Computed values

According to PET-MAD-S 1.6 (machine-learned potential), hexagonal B<sub>2</sub>Mo in P6<sub>3</sub>/mmc, #194 has a formation energy of -0.46 eV/atom. As measured, B2Mo (hexagonal, P6/mmm) has a formation enthalpy of -96.2 kJ/mol (298 K).

At the PET-MAD-S 1.6 (machine-learned potential) level, Cs2LiInBr6 in P4/mmm (P4/mmm order with 67% unlike pairs) shows an energy relative to the Fm-3m order of 24.76 meV/atom.

At the PET-MAD-S 1.6 (machine-learned potential) level, tetragonal CWZr in P4<sub>2</sub>/mcm, #132 shows an energy relative to the Ima2 order of 2.389 meV/atom.

At the GGA-PBE level, rhombohedral AlB<sub>4</sub>P<sub>5</sub> in R3m, #160 shows a volume of 13.3 Å³/atom.

According to PBEsol+D3, tetragonal Cl<sub>5</sub>CsPb<sub>2</sub> in I4/mcm, #140 has a volume of 29.0 Å³/atom. Experimentally, it has a volume of 30.19 Å³/atom (223 K, diffraction).

At the PET-OMat-S (machine-learned potential) level, VTaO4 in Cmmm (+1% biaxial strain in the (100) plane) shows an energy relative to the unstrained cell of 3.469 meV/atom and a mean in-plane stress, positive in tension of 4.667 GPa.

According to DFT-LDA, trigonal Al<sub>2</sub>As<sub>2</sub>GaSb in P3m1, #156 (fixed GaAl<sub>2</sub>P<sub>2</sub>Sb cell) (remark: doubtful: differences from other cells or methods may come from unequal k-meshes, smearings or other settings) has an elastic constant C44 of 30.55 GPa.

According to rev-vdW-DF2, moncheite (PtTe<sub>2</sub>) has a calculated band gap of 0.00 eV. In the lab, PtTe2 (layered 1T, P-3m1) shows a band gap of 0.5 eV (monolayer, scanning tunneling spectroscopy).

At the PBE+D3(BJ) level, W2S3Te in P-6m2 (P3m1 order with 15% unlike pairs) shows a density of 8.674 g/cm³, a mean distance to the nearest neighbour of 2.490 Å, a lattice constant a of 3.229 Å and a lattice constant c of 25.09 Å.

According to r²SCAN, hexagonal O<sub>2</sub>Sn in P6<sub>4</sub>22, #181 has a calculated smallest direct gap of 2.671 eV. Experiment gives O2Sn (rutile, P42/mnm) a band gap of 3.5 eV.

At the GGA-PBE level, monoclinic O<sub>2</sub>Si in C2/c, #15 shows a static dielectric constant of 4.0. Experimentally, O2Si (amorphous, vitreous silica) has a static permittivity of 3.8 (293 K).

According to MACE-MPA-0 (machine-learned potential), monoclinic As<sub>4</sub>Ga<sub>5</sub>Sb in Cm, #8 has a bulk modulus of 57 GPa.